DFT (LDA) gives L12 Pt3Zn (Pm-3m) a calculated E$_{gap}$ of 0.00 eV.
DFT-PBEsol gives NiAl2 (Cmcm) a calculated E$_{gap}$ of 0.00 eV.
PBE0@PBE predicts that LaNb$_{2}$O$_{8}$Y (#5) has a calculated E$_{gap}$ of 6.26 eV.
PBE+D3(BJ) gives cubic BAs (F-43m) (at 6 GPa) a calculated E$_{gap}$ of 1.14 eV. In the lab, BAs (cubic, F-43m) at ambient pressure shows a band gap of 1.81 eV.
HSE06@PBE gives CuAu-type GaInP$_{2}$ (under biaxial strain of +3% in the (001) plane) a calculated E$_{gap}$ of 1.49 eV. Experimentally, unstrained GaInP2 (alloy, F-43m) has a band gap of 1.9 eV (295 K).
PBE0@PBE gives zinc-blende InP (F-43m) (-0.5% biaxial strain in the (001) plane) a calculated E$_{gap}$ of 1.99 eV. In the lab, unstrained InP (sphalerite, F-43m) shows a band gap of 1.35 eV (at Γ).
DFT (LDA) gives zinc-blende boron phosphide (-1.2% [111] uniaxial strain) a calculated E$_{gap}$ of 1.22 eV. When unstrained BP (F-43m) is measured, the band gap is 2.0 eV (300 K).
revPBE gives Al$_{2}$C$_{2}$Sn (#164) a calculated E$_{gap}$ of 0.00 eV.